Calculated properties

At the PBEsol level, Ir1 Mn3 [#221] shows a wavenumber of the lowest-lying optical phonon at the Brillouin zone centre (negative if imaginary) of 175.7 cm-1.
According to revTPSS, Pd1 Sn2 [#225] has a volume per atom of 22.3 Å^3/atom. Experiment gives Pd1 Sn2 (I41/acd) a volume of 21.37 Å³/atom (diffraction).
At the PET-OMAD-S+D3(BJ) (machine-learned potential) level, CaSbAsO6 [P312] shows a volume per atom of 12.3 Å^3/atom.
According to WC, Cs2 I6 Li1 Y1 [#225] has a volume per atom of 40.9 Å^3/atom.
According to PBEsol, In2 Li1 Na1 Te4 [#82] (+3% shear strain between [001] and [100]) has a strain energy of 1.042 meV atom⁻¹ and a shearing stress of 0.317 GPa.
At the SevenNet-0 (machine-learned potential) level, F6 Pt1 Zr1 [#148] (remark: doubtful: it relaxed to a cell whose proportions differ from the given one's by over 8%) shows a C44 of 15.00 GPa, a Voigt-Reuss-Hill Poisson ratio ν_VRH of 0.279, a vL (polycrystal) of 2.564 km s⁻¹, a speed of sound (shear waves, polycrystal) of 1.420 km s⁻¹ and a Debye temperature derived from elastic moduli of 187.1 K.
At the PBEsol level, FeNiP [P-62m] (+5.4% shear strain between [11-20] and [0001]) shows a net magnetization of 0.39 μB/atom.
At the r²SCAN+rVV10 level, Fe3 Ru1 Si4 [#229] (remark: doubtful: the average over energy may be far from the value at the Fermi level itself, and can even change the other way) shows a near-Fermi-level density of states (DOS, window half-width ≈ 0.4 eV) of 0.313 states/eV per atom.